First-principles data

crystal, space group, system, functional, result, experiment
Bi7CrO28Si8, P1, -, HSE06 hybrid DFT, theoretical energy gap 3.93 eV, -
C2Y3, P-3m1, -, r²SCAN+rVV10, average volume per atom 21.0 Å³ per atom, -
As3In4P, Pmm2, Ga_i, "the study of a defect (r²SCAN+rVV10, against HSE06's band edges)", mid-gap defect formation energy in the most favourable chemical-potential limit 1.94 eV; interstitial formation energy at mid-gap (elemental reference) 1.62 eV, -
Sc3RhO6, Ia-3, (111) surface, the study of adsorption in HSE06+D4 (starting from r²SCAN's structures), E_ads of CO (HSE06+D4) -1.89 eV; E_ads of H2O (HSE06+D4) -1.36 eV; HSE06-D4 relative adsorption energy ΔΔE_ads(CO − H2O) -0.53 eV, -
YFe6Ga6, Immm, -, r2SCAN meta-GGA, elongation of the Wulff shape 1.022; flatness of the equilibrium crystal habit 1; proportion of the equilibrium particle surface occupied by the dominant facet type 23 %; average surface energy of the equilibrium crystal shape 1.72 J/m2; E_form (5 nm NP) -0.084 eV atom⁻¹; ECS sphericity 0.95, -
Ga2PbTe4, Cccm, (001) facet, r²SCAN+rVV10, surface energy 0.33 J/m2, -
AgCdGaTe3, I-42d, -, r²SCAN+rVV10, calculated density 5.90 g/cm^3; decomposition energy (negative if stable) 10 meV per atom; atomisation energy per atom 2.87 eV atom⁻¹, -
O16TiZr7, P1, -, HSEsol, formation enthalpy -3.61 eV atom⁻¹, -
Ga3Ir, P63/mmc, -, r2SCAN meta-GGA, theoretical energy gap 0.00 eV, -
Mn2O8V3, C2/m, -, r²SCAN+U, energy to create one oxygen vacancy on a crystal facet 3.96 eV, -
CaHf3N4, Cmmm, (100) facet, r2SCAN meta-GGA, surface energy 1.40 J/m2, -
chalcostibite CuS2Sb, Pnma, -, r2SCAN meta-GGA, compression modulus 48 GPa, "bulk modulus 49 GPa (single crystal, synchrotron single-crystal XRD in neon)"
Ru16AuSi15, Fm-3m, -, r2SCAN meta-GGA, average volume per atom 12.6 Å³ per atom, -
Hf4Cd2N, Fd-3m, (111) surface, r²SCAN+rVV10, surface energy 1.82 J/m2, -
BeHg2Te3, Cmc21, Ne_i, r²SCAN+rVV10, binding energy of an extra neon atom to the host lattice -0.51 eV; volume occupied by a single inserted Ne atom 7.7 Å^3; Δμ_tot of the cell upon incorporation of a single Ne atom 0.00 Bohr magnetons, -
Cu3Ti-type Cu3Sn, -, -, DFT (PBEsol), average surface energy of the equilibrium crystal shape 1.112 J/m2; proportion of the equilibrium particle surface occupied by the dominant facet type 26 %; flatness of the equilibrium crystal habit 1.03; elongation of the Wulff shape 1.1; ECS sphericity 0.94; E_form (5 nm NP) 0.111 eV atom⁻¹, -
wurtzite InP, P63mc, (11-20) surface, the study of adsorption in HSE06+D4 (starting from r²SCAN's structures), hydrogen adsorption energy E_ads at the HSE06-D4 level 0.44 eV, -
RaBa(O2)2, Cmmm, -, r²SCAN+rVV10, net spin moment 0.00 μB/atom, -
NaPd6Si4, P-6m2, -, r2SCAN meta-GGA, compression modulus 155 GPa, -
BaCuAgBiSb, P4/nmm, -, r²SCAN+rVV10, net spin moment 0.00 μB/atom, -
AgO2Y, P63/mmc, -, "the study of doping limits (r²SCAN, against HSE06's band edges)", n-type doping limit below the CBM 1.43 eV; p-type pinning level E_pin − E_VBM 0.27 eV; lower of the n-type and p-type doping limits 0.27 eV, -
La3O6Y, R-3, -, HSE06 hybrid DFT, theoretical direct band gap 5.40 eV; calculated density 5.75 g/cm^3; decomposition energy (negative if stable) 1 meV per atom, -
CrLuMgS4, Imma, -, r²SCAN+rVV10, calculated density 4.31 g/cm^3; decomposition energy (negative if stable) 50 meV per atom; atomisation energy per atom 4.86 eV atom⁻¹, -
GdI6Na3, C2, -, an estimate of Ce³⁺'s light (r²SCAN+U ΔSCF and a learned potential's force constants), "estimated Stokes shift of the Ce³⁺ emission 0.08 eV; est. emission FWHM per band (Ce³⁺ doublet, 300 K) 110 meV", -